According to PBE, Sn3GeO8 (P2) (-1% uniaxial strain along [010]) has an energy difference ΔE with respect to the unstrained lattice of 0.540 meV/atom and a uniaxial stress (tension positive) of -1.541 GPa.

At the GW (G₀W₀@PBE) level, anatase O2Ti (#141) (uniaxial strain ε = +1% along [001]) shows a calculated lowest direct bandgap of 4.058 eV. In experiments on unstrained O2Ti (anatase, I41/amd), the smallest direct gap is 3.98 eV (experiment quoted from earlier work).

At the PBE level, InNi2Sb (#187) shows a calculated band-gap energy of 0.00 eV.

According to MACE-MPA-0 (machine-learned potential), InGaAlN3 (P3m1) (-2.25% biaxial strain in the (0001) plane) has an energy difference ΔE with respect to the unstrained lattice of 14.88 meV/atom and a mean biaxial stress (tension positive) of -8.708 GPa.

At the PBE level, Bi4CZr4 (#139) shows a density of states within about 0.2 eV of the Fermi energy of 0.978 states/eV per atom.

According to PBEsol, HfPtSi (#216) has a lowest ω_opt(Γ) (< 0 if imaginary) of 183.9 cm-1.

At the SevenNet-0 (machine-learned potential) level, Cu4GeHgZr4 (#65) (+0.5% (010) biaxial strain) shows a mean atomic volume of 17.4 Å³ per atom.

At the PBEsol level, WMoRuO9 (P4mm) (+2% biaxial strain in the (110) plane, other dimensions held) (remark: doubtful) shows a density of states within about 0.4 eV of the Fermi energy of 0.319 states/eV per atom.

According to PBEsol, FeCoPtNi (Pmmm) (+1.5% uniaxial strain along [010], other dimensions held) has a magnetic moment of 1.41 μ_B/atom. In the lab, unstrained Fe0.25Co0.25Ni0.25Pt0.25 (alloy, Fm-3m) shows a saturation moment per atom of 1.456 μB (50 K, isothermal magnetization curve).

At the MACE-MPA-0 (machine-learned potential) level, CdIn4O8Zn (#216) shows a mean atomic volume of 13.9 Å³ per atom.

According to RPBE+U, a 2D slab of FeI2O2Sr2 has a density of states within about 0.2 eV of the Fermi energy of 0.189 states/eV per atom, a spin polarization near EF of -80.34 % and a maximum spin magnetic moment on a single atom of 3.672 μB.

At the LDA level, bct Sn (#139) shows a density of states within about 0.2 eV of the Fermi energy of 0.550 states/eV per atom, an average band velocity magnitude at EF of 14.68 10⁵ m/s, a Hill-averaged shear modulus GH of 11.88 GPa, a VRH Young's modulus of 33.31 GPa, an elastic tensor component C11 of 63.90 GPa and an elastic tensor component C12 of 47.20 GPa. As measured, Sn (I41/amd) has a Young's modulus of 55 GPa (polycrystal, rolled). As measured, Sn (body-centred tetragonal, I41/amd) has a shear modulus of 19 GPa.

At the PBE level, Co3Fe2Pt3 (#47) shows a density of states within about 0.2 eV of the Fermi energy of 0.896 states/eV per atom, a spin polarization near EF of -55.61 % and a maximum spin magnetic moment on a single atom of 3.015 μB.

According to PET-OMat-S (machine-learned potential), In2GaAs3 (Imm2) has a Debye temperature derived from elastic moduli of 251.3 K.

At the PBEsol level, AlInN4Y2 (#156) shows a B0 of 129 GPa.

According to r²SCAN, L11 CuNi (#166) (-1.2% (0001) biaxial strain) (remark: doubtful) has a density of states within about 0.2 eV of the Fermi energy of 0.733 states/eV per atom, a spin polarization near EF of -42.77 % and a maximum spin magnetic moment on a single atom of 0.308 μB.

According to PBEsol, a 2D slab of Hf3S8Sn has a valence band maximum below the vacuum level of 6.46 eV.

At the PBE level, a sheet of ZrSeTe (-3% biaxial strain in its plane) (remark: doubtful) shows a WF of 4.82 eV.

According to GFN1-xTB (tight binding), CSi3 (#156) (at 1.5 GPa) has a mean atomic volume of 16.1 Å³ per atom.

According to LDA+U, GeO8Si2Ti (#2) has a hole conductivity effective mass (directional harmonic mean) of 1.427 mₑ.

According to PBEsol, CdSeTeZn (#160) has a calculated lowest direct bandgap of 0.669 eV.

At the PBE level, C2HfN3Nb4 (#160) shows a density of states within about 0.2 eV of the Fermi energy of 0.324 states/eV per atom.

According to PBEsol, BaSnZr2O6 (P4/mmm) (at 4 GPa) has a mean atomic volume of 14.1 Å³ per atom.

According to PBEsol, Al2C2TiW3 (#164) (ordered P-3m1 structure with 17% unlike-atom pairs) has a density of states within about 0.4 eV of the Fermi energy of 0.458 states/eV per atom, an energy relative to the ordered P3m1 structure of 0.573 meV/atom, a Hill-averaged shear modulus GH of 124.2 GPa, a VRH Young's modulus of 310.6 GPa and a highest Γ-point phonon frequency of the simulation cell of 709.7 cm-1.